Calculations on Na3Ce3GeS8 (R-3m) with r2SCAN+rVV10 yield a μ0M of 0.032 T and a degree of spin polarisation at the Fermi energy of 90 %.
With r2SCAN+U, we obtain for BaCo2(AsO4)2 (BCAO) (#148) a basal-plane hole effective mass of 9.9 m0.
Calculations on C15 ZrV2 (Fd-3m) with r2SCAN yield an atomic volume of 17.0 Å3/atom. In experiments on it, the volume is 17.23 Å³/atom (diffraction).
Calculations on C28H32ClCuN8S4 (#82) with r2SCAN+rVV10 yield an E(VB) − E(VB−1) of 0.07 eV.
Calculations on Fe3CrAs4 (#6) with r2SCAN yield an occupation n_3d per Cr atom of 5.1, a Cr 3d-band center vs. EF (occupied states) of -2.26 eV, an occupation n_3d per Fe atom of 6.8, a Fe 3d-band center vs. EF (occupied states) of -2.76 eV, an occupation n_4s per As atom of 1.7 and an As 4s-band center vs. EF (occupied states) of -11.80 eV.
Calculations on Rb3CaV2O8 (C2/m) with r2SCAN yield an energy separation to the next valence band of the same spin of 0.00 eV.
With r2SCAN, we obtain for In5Pt2Sc4 (#10) a mean Bader atomic volume of scandium of 11.8 Å^3, a mean Bader atomic volume of platinum of 25.3 Å^3 and a mean Bader atomic volume of indium of 27.7 Å^3.
With r2SCAN, we obtain for Ru4CrTa5 (#123) (remark: metallic, and in good metals electrons carry most of the heat) a Pugh ratio (K/G) of 2.61, a longitudinal sound velocity of 5.17 km s⁻¹, a vt of 2.60 km s⁻¹, an average sound velocity of 2.92 km s⁻¹, a Debye temperature (ΘD) of 348 K and a minimum lattice thermal conductivity of 0.93 W m⁻¹ K⁻¹.
Calculations on C6H10Cu4I4N8S2 (#2) with r2SCAN+rVV10 yield an E above hull of 287 meV atom⁻¹, an energy of cohesion of 4.01 eV per atom, a ρ_calc of 3.47 g/cm^3 and a formation energy E_f calculated with spin–orbit coupling (SOC) of 0.007 eV per atom.
Calculations on RhNbTa2 (#225) with r2SCAN yield a R(450 nm) of 66 %, a R(550 nm) of 69 %, a R(633 nm) of 66 % and a R(650 nm) of 63 %.
With r2SCAN, we obtain for Sn3La2 (#2) an electronic density of states N(EF) with SO coupling of 0.43 per eV per atom.
Calculations on MoLaCa2O6 (#2) with r2SCAN+U yield an elastic constant C11 of 227 GPa, an elastic constant C12 of 112 GPa, an elastic constant C13 of 79.2 GPa, an elastic constant C22 of 203 GPa, an elastic constant C23 of 80.6 GPa and an elastic constant C33 of 156 GPa.
Calculations on Rh19Y5P12 (#189) with r2SCAN yield a mean Bader atomic volume of yttrium of 13.9 Å^3, a mean Bader atomic volume of rhodium of 15.7 Å^3 and a mean Bader atomic volume of phosphorus of 14.1 Å^3.
Calculations on CrPd2Au (P4/mmm) with r2SCAN (remark: metallic, and in good metals electrons carry most of the heat) yield a Pugh ratio (K/G) of 2.75, a longitudinal sound velocity of 4.37 km s⁻¹, a vt of 2.16 km s⁻¹, an average sound velocity of 2.43 km s⁻¹, a Debye temperature (ΘD) of 290 K and a minimum lattice thermal conductivity of 0.78 W m⁻¹ K⁻¹.
With r2SCAN, we obtain for Zr3Hf6N (#36) (remark: metallic, and in good metals electrons carry most of the heat) a Pugh ratio (K/G) of 1.74, a longitudinal sound velocity of 4.36 km s⁻¹, a vt of 2.49 km s⁻¹, an average sound velocity of 2.76 km s⁻¹, a Debye temperature (ΘD) of 299 K and a minimum lattice thermal conductivity of 0.69 W m⁻¹ K⁻¹.
With r2SCAN+rVV10, we obtain for PaNiCsS3 (#11) a size of the spin moment per nickel atom with spin-orbit interaction included of 0.13 Bohr magnetons, a size of the spin moment per protactinium atom with spin-orbit interaction included of 0.15 Bohr magnetons and a total spin mag. moment incl. SO coupling of 0.06 μB per formula unit.